According to PBE, Co3Ni3Cd2C2 in P4mm (+1.5% biaxial strain in the (110) plane, other dimensions held) has an average nearest-neighbor distance ⟨d_NN⟩ of 2.090 angstrom, a shortest Ni–X distance (X in the first shell) of 1.938 angstrom and a maximum first-shell Ni–neighbour separation r_max of 1.979 angstrom. At the PBEsol+D3(BJ) level, η-AuSn4 in Ccce (biaxially strained by +0.5% in the (001) plane) shows a D(E) averaged from about 0.2 eV below to about 0.2 eV above E_F of 0.455 states/eV per atom. According to r2SCAN, a sheet of MoSnS2Se2 has a heat of formation of -0.40 eV per atom. According to PBE, LaMn2Si2 in I4/mmm (+4.5% uniaxial strain along [110]) has a net magnetization of 0.73 μB per atom. Experiment gives unstrained LaMn2Si2 (ThCr2Si2 type, I4/mmm) a saturation moment per atom of 0.616 μB (powder, 4.2 K, at 20 kOe, Faraday method). At the PBE level, corundum-type In2O3 in R-3c shows a lattice constant a of 5.581 angstrom, a lattice constant c of 14.77 angstrom, a density ρ of 6.945 g/cm^3, an average nearest-neighbor distance ⟨d_NN⟩ of 2.158 angstrom, a shortest O–X distance (X in the first shell) of 2.158 angstrom and a maximum first-shell O–neighbour separation r_max of 2.289 angstrom. In experiments on it, a = 5.487, c = 14.51 Å (α, corundum) and the density is 7.31 g/cm³ (rhombohedral). According to PBE, Hf5N5O2 in C2/m has a shortest Hf–X distance (X in the first shell) of 2.115 angstrom and a maximum first-shell Hf–neighbour separation r_max of 2.399 angstrom. At the rSCAN level, FeSb in Cmcm ((001) in-plane biaxial strain of +1%, no out-of-plane cell relaxation) shows a net magnetization of 0.00 μB per atom. According to r2SCAN+D3(BJ), 3R-GaSe (biaxially strained by -2% in the (0001) plane) has a volume of 23.8 Å3/atom. In the lab, unstrained GaSe (P63/mmc) shows a volume of 24.24 Å³/atom (diffraction). According to PBE, ordered SnS0.25Se0.25Te0.5 in P2/m (biaxially strained by +3% in the (001) plane) has a strain energy per atom of 9.470 meV atom⁻¹ and an average in-plane stress (tensile positive) of 1.812 GPa. According to PBEsol, InGaS3 in I4/mcm has a volume of 19.7 Å3/atom. According to SevenNet-0 (machine-learned potential), NbMoIr6 in P-6m2 has a heat of formation of -0.44 eV per atom. At the PBE level, ordered Zn0.5Cd0.5WO4 in P2 (uniaxially strained by -1.6% along [100]) shows a volume of 12.3 Å3/atom. According to r2SCAN, a sheet of Mo2S3Se has a mean in-plane stiffness (2D Young's modulus) of 126.0 N/m. At the PET-MAD-S 1.6 (machine-learned potential) level, ordered TiSi0.75Ge0.25 in P2/m (+1.5% [100] uniaxial strain, lateral dimensions fixed) shows a strain energy per atom of 1.634 meV atom⁻¹ and a tension-positive uniaxial stress of 2.286 GPa. According to LDA, NbV3Si4 in Pmmm has a calculated VBM–CBM gap of 0.00 eV. According to revTPSS, Ga2SbB3N6 in P3m1 has a calculated VBM–CBM gap of 0.00 eV. At the LDA level, ordered SnS0.5Se1.5 in P3m1 shows a calculated VBM–CBM gap of 0.45 eV. According to PBE+U, BaCrB3O7 in Cmme has a maximum atom-resolved spin moment of 2.950 μB. According to PBE, ZrVS4 in P-6m2 (biaxially strained by -0.5% in the (0001) plane) has a D(E) averaged from about 0.2 eV below to about 0.2 eV above E_F of 0.318 states/eV per atom, a spin polarisation in the vicinity of the Fermi level of -51.53 % and a maximum atom-resolved spin moment of 0.801 μB. According to PBE, Li2NbBiO6 in R3 (R3 order with 23% unlike pairs) (remark: doubtful: it includes the strain energy of another functional's geometry) has a heat of formation of -1.75 eV per atom. At the PBEsol level, Ag2InN2I in I-4m2 (+1% biaxial strain in the (001) plane) shows a D(E) averaged from about 0.2 eV below to about 0.2 eV above E_F of 0.340 states/eV per atom, a strain energy per atom of 2.375 meV atom⁻¹ and an average in-plane stress (tensile positive) of 2.195 GPa. According to PBEsol, w-BN in P63mc (+3% uniaxial strain along [0001], other dimensions held) has a softest optical mode frequency at q = 0 (negative if unstable) of 463.3 cm⁻¹ and an average high-frequency dielectric constant of 4.701. Experimentally, unstrained BN (zincblende, F-43m) has an electronic permittivity of 4.5. At the PET-OMat-S (machine-learned potential) level, CuInSn in P3m1 shows a shear modulus (VRH average) of 5.88 GPa, an E_VRH of 16.97 GPa, an elastic stiffness constant C11 of 51.85 GPa, an elastic stiffness constant C12 of 44.66 GPa, an elastic stiffness constant C13 of 47.63 GPa and an elastic stiffness constant C33 of 85.16 GPa. According to optB88-vdW, monoclinic SrC2 (uniaxially strained by -1% along [001]) has a CBM effective mass of 0.49 m₀.